First-principles data

Crystal	Space group	System	Functional	Remark	Result	expt.
CuCo	Pmma, no. 51	-	r²SCAN	-	calculated VBM–CBM gap 0.00 eV	-
magnesium metagermanate	P2_1/m, no. 11	+3% uniaxial strain along [010], other dimensions held	LMBJ	doubtful	harmonic mean of the directional hole effective masses 4.308 m_0	-
Co2Cu4Al	R3m, no. 160	-	PBEsol+DMFT	-	calculated VBM–CBM gap 0.00 eV	-
Ba2Ca2Cu4BiSb3	Cm, no. 8	-	PET-MAD-S 1.6 (machine-learned potential)	-	volume 26.5 Å^3/atom	-
ordered CdS0.5Se0.5	I4_1/amd, no. 141	-	r²SCAN	-	unit-cell parameter a 5.582 Å; cell parameter along the c axis 11.14 Å; crystallographic density D_x 6.426 g cm⁻³; mean nearest-neighbor separation 2.727 Å	-
PtNi2Ge	I-4m2	-	MACE-MPA-0 (machine-learned potential)	-	wavenumber of the lowest-lying optical phonon at the Brillouin zone centre (negative if imaginary) 90.74 cm⁻¹	-
barium fluorosilicate	R-3, no. 148	-	SCAN	doubtful	harmonic mean of the directional hole effective masses 3.064 m_0	-
LiNaBi2Te4	Imma	Imma order with 46% unlike pairs	SevenNet-l3i5 (machine-learned potential)	-	energy relative to the P2/m ordering -0.018 meV atom⁻¹	-
Lu3ScGe4	Cm, no. 8	+2% biaxial strain in the (010) plane	r2SCAN+rVV10	-	volume 20.9 Å^3/atom	-
Hg3AsCl2Br	Pm, no. 6	-	B3LYP	-	calculated E_g^dir 1.299 eV	-
Zr6AgZn	Pm-3, no. 200	-	r²SCAN	-	unit-cell parameter a 5.518 Å; crystallographic density D_x 7.123 g cm⁻³; mean nearest-neighbor separation 2.833 Å	-
Mo2RuNiSi2	P-4m2, no. 115	-	r²SCAN	-	crystallographic density D_x 7.426 g cm⁻³; mean nearest-neighbor separation 2.431 Å	-
HgZn2Cd2STe4	P1, no. 1	-	HSE06	-	calculated VBM–CBM gap 1.36 eV	-
ZrTi2V6	C2/m, no. 12	on the lattice of ZrTi2Nb6	r²SCAN	-	DOS within ~0.2 eV of E_F 1.482 states/eV per atom; arithmetic mean of the Voigt and Reuss shear moduli 11.61 GPa; Young's modulus E in the Hill approximation 32.59 GPa; Poisson's ratio (Voigt–Reuss–Hill average) 0.403; longitudinal sound velocity v_l (polycrystalline) 3.794 km/s; v_t (polycrystal) 1.530 km/s	-
YScAlN3	Imm2	-	HSE06	-	calculated VBM–CBM gap 1.60 eV	-
Ti2Nb4Mo8AlAg	C2/m, no. 12	+0.8% uniaxial strain along [100]	r²SCAN	-	DOS within ~0.4 eV of E_F 0.946 states/eV per atom; strain energy E_s 0.632 meV atom⁻¹; axial stress under uniaxial loading (tensile positive) 1.655 GPa	-
Ga5NSb4	Imm2, no. 44	-	PBEsol	-	volume 24.2 Å^3/atom	-
GaSbO4	C2/m	-	LAK	doubtful: it includes the strain energy of another functional's geometry	E_f -1.82 eV per atom	-
HfCr2N	Cm, no. 8	-	MS-B86bl	doubtful	DOS within ~0.4 eV of E_F 0.661 states/eV per atom; electron spin polarization in an energy window around E_F 1.37 %; largest local magnetic moment (spin contribution) 2.693 Bohr magnetons	-
3R-gallium selenide	-	at 1.5 GPa	r2SCAN+D3(BJ)	-	volume 23.4 Å^3/atom	GaSe (P63/mmc) at ambient pressure: volume 24.13 Å³/atom (diffraction)
Fr2PtH4	I4/mmm, no. 139	-	HSE06	-	unit-cell parameter a 6.403 Å; cell parameter along the c axis 8.840 Å; crystallographic density D_x 5.911 g cm⁻³; mean nearest-neighbor separation 2.100 Å	-
Ti2Co5NiAl4	I4/mmm, no. 139	+1.5% uniaxial strain along [001]	PBEsol	-	volume 11.9 Å^3/atom	-
Ba2Lu2O5	Ima2, no. 46	+1.5% biaxial strain in the (100) plane	r²SCAN	-	strain energy E_s 3.149 meV atom⁻¹; average in-plane normal stress (+ tensile, − compressive) 2.252 GPa	-
Ba5As2OTe	P4/mmm, no. 123	-	r²SCAN	-	E_f -1.80 eV per atom	-